Computed values

compound & space group & case & method & remark & result & observed \\
\hline
ordered Na₀.₅Li₀.₅NbO₃ & R3, #146 & - & DFT (PBE) & - & energy of mixing ΔE_mix (reference states: LiNbO₃ and NaNbO₃, both in space group R-3) 9.440 meV/atom & - \\
rock salt ZrC & - & - & DFT (PBEsol) & - & a 4.669 Å; calculated density 6.737 g/cm3; mean NN distance 2.334 Å; average nearest-neighbor distance around Zr (CN = 6) 2.334 Å & a = 4.683 Å (NaCl type, 296 K), density 6730 kg/m³ \\
GaP & - & - & DFT (PBEsol) & - & electron band mass 0.32 m₀ & electron mass 0.35 m_e (298 K) \\
NaGe2 & P-3m1 & - & r2SCAN+D3(BJ) & - & volume per atom 22.8 Å^3/atom & - \\
ordered Ga₀.₅In₀.₅N & I-42d, #122 & - & DFT (r2SCAN) & - & harmonic average of the effective mass of holes over crystal directions 0.240 m₀ & - \\
ordered Mg₀.₅Zn₀.₅O & P-4m2, #115 & +1% equibiaxial strain in (100) & PBE+rVV10L & - & harmonic average of the effective mass of holes over crystal directions 0.784 m₀; strain energy 1.485 meV/atom; average in-plane stress (tensile positive) 2.114 GPa & - \\
NbAlC & P4/nmm & - & r2SCAN+SOC & - & electronic density of states near the Fermi level (within about 0.2 eV) 0.446 states/eV per atom & - \\
HfTaC2 & P-3m1 & - & DFT (PBEsol) & - & a 3.176 Å; unit-cell edge length c 5.582 Å; calculated density 13.06 g/cm3; mean NN distance 2.286 Å & Ta0.5Hf0.5C (alloy, rock salt, Fm-3m): density 13.6 g/cm³ (X-ray diffraction) \\
MgZn₂S₃ & I-4m2, #119 & - & PW91 & - & calculated E_gap 2.50 eV & - \\
ordered Nb₀.₇₅Ta₀.₂₅N & P-6m2, #187 & lattice fixed to that of Nb₃VN₄ & AM05 & - & electronic density of states near the Fermi level (within about 0.2 eV) 0.183 states/eV per atom & - \\
Lu₂ZrB₆ & R-3m, #166 & - & DFT (PBEsol) & - & electronic density of states near the Fermi level (within about 0.4 eV) 0.247 states/eV per atom; isotropic shear modulus μ (Hill approximation) 207.3 GPa; polycrystalline Young's modulus (Hill) 466.9 GPa; max. Γ phonon freq. (computed cell) 754.4 1/cm; energy of mixing ΔE_mix (reference states: LuB₂ and ZrB₂, both in space group P6/mmm) 0.962 meV/atom; polycrystalline Poisson's ratio ν (Hill average) 0.126 & - \\
Al₃P₂N & P3m1, #156 & - & DFT (PBEsol) & - & volume per atom 16.8 Å^3/atom & - \\
InAl2P2As & I-4m2 & -1.5% biaxial strain in the (001) plane & revTPSS & - & calculated E_gap 1.38 eV & - \\
BeMoO₄ & F-43m, #216 & - & PET-OMat-S+D3(BJ) (machine-learned potential) & - & isotropic shear modulus μ (Hill approximation) 27.95 GPa; polycrystalline Young's modulus (Hill) 75.09 GPa; polycrystalline Poisson's ratio ν (Hill average) 0.344; isotropic aggregate VP 7.041 km/s; polycrystalline transverse sound velocity 3.438 km/s; θD from elastic constants 425.2 K & - \\
galena (PbS) & - & +1.2% equibiaxial strain in (001) & DFT (PBEsol) & without LO-TO splitting & ω_max(Γ) 74 1/cm & unstrained PbS (Fm-3m): highest zone-centre phonon 65 cm⁻¹ (at 300 K) \\
TiTaCu2 & Pmmm & - & DFT (r2SCAN) & - & incompressibility 164 GPa & - \\